Calculated properties

Task: estimate the SevenNet-l3i5 (machine-learned potential) result for a zinc atom occupying a palladium lattice site in intermetallic Pd$_{2}$Cu$_{2}$Sn (C2/m) (on 1 of 12 sublattice sites) (remark: doubtful: it relaxed to a cell whose proportions differ from the given one's by over 8%).
Answer: substitution energy 0.38 eV

Task: estimate the r²SCAN result for an antimony atom occupying a lead lattice site in α-PbO$_{2}$ (Pbcn) (on 1 of 8 sublattice sites).
Answer: unit cell dimension a 5.009 Å, cell length b 5.960 Å, length of lattice vector c 5.479 Å, ⟨d⟩ from the doped site to its 6 NNs 2.019 Å and ΔV$_{atom}$/V$_{atom}$ -0.604 %

Q: What does GGA-PBEsol give for a neutral magnesium antisite on the yttrium site in intermetallic Mg$_{3}$Y$_{3}$IrPt$_{2}$ (P31m) (27-atom supercell)?
A: The density of electronic states g(E) within roughly 0.4 eV on either side of the Fermi level is 0.600 states/eV per atom.

Q: What does LAK give for a neutral barium self-interstitial in barium strontium bromide Ba$_{2}$SrBr$_{6}$ (P31m) (27-atom supercell)?
A: The calculated maximum bandgap in the neighbourhood of the Fermi energy is 3.958 eV and the calculated HOMO-LUMO gap is 0.000 eV.

Q: What does HSE give for the (11$\bar{2}$0) face of cobalt platinum germanide CoPtGe$_{4}$ (R$\bar{3}$m) (4.1-Å-thick slab)?
A: The calculated electronic band gap is 0.00 eV.

Q: What does MACE-MPA-0 (machine-learned potential) give for Ba$_{2}$SiSe$_{2}$S$_{2}$ (P2$_{1}$/m)?
A: The volume per atom is 29.7 Å3/atom.

Task: estimate the LDA result for the (100) surface of ScZr2Co (Pnma) (15.4 Å film).
Answer: workfunction 3.73 eV

Task: estimate the r²SCAN result for a neutral calcium vacancy defect in intermetallic CaLaRh$_{2}$ (P4/mmm) (pure-element reservoirs, 32-atom supercell).
Answer: defect formation energy 2.61 eV

Q: What does HSE give for the (010) face of Hf$_{3}$Pd$_{2}$NiGaAl$_{2}$ (Amm2) (18.2-Å-thick slab) (remark: doubtful: it includes the strain energy of another functional's geometry)?
A: The surface energy is 2.15 J/m².

Q: What does PBEsol+DMFT give for the cobalt silicide Co$_{8}$Si (I4/mmm)?
A: The largest screened d-shell local moment in the paramagnetic phase is 0.675 μ_B, the highest instantaneous on-site magnetic moment of the d electrons is 1.575 μ_B and the effective mass enhancement is 2.118.

Task: estimate the GGA-PBEsol result for MgYPd$_{5}$AsP (P4mm).
Answer: formation energy from the elements -0.83 eV per atom

Task: estimate the BEEF-vdW result for the (100) face of lanthanum iron silicide LaFeSi$_{2}$ (Cmcm) (6.2-Å-thick slab).
Answer: workfunction 4.01 eV

Q: What does GGA-PBEsol give for Po$_{2}$SO$_{3}$ (Pn$\bar{3}$m)?
A: The calculated electronic band gap is 0.41 eV.

When Pr2CuO4 (I4/mmm) is measured, the ordered moment is 0.4 μB (for Cu, neutron diffraction).
Q: What does HSE give for Pr2CuO4 (I4/mmm)?
A: The density of electronic states g(E) within roughly 0.2 eV on either side of the Fermi level is 0.257 states/eV per atom, the spin polarization ratio near the Fermi energy is 75.28 % and the largest local spin magnetic moment μ$_{spin}$ is 1.811 μ_B.

Q: What does SCAN+rVV10 give for a germanium atom occupying a cadmium lattice site in CdSiP$_{2}$ chalcopyrite (on 1 of 10 sublattice sites) (remark: doubtful: it includes the strain energy of another functional's geometry)?
A: The substitution energy is 1.89 eV.

Task: estimate the HSE result for the (10$\bar{1}$0) face of Na$_{3}$Ba$_{3}$AsSb$_{2}$ (P$\bar{6}$2m) (21.6-Å-thick slab).
Answer: calculated electronic band gap 1.01 eV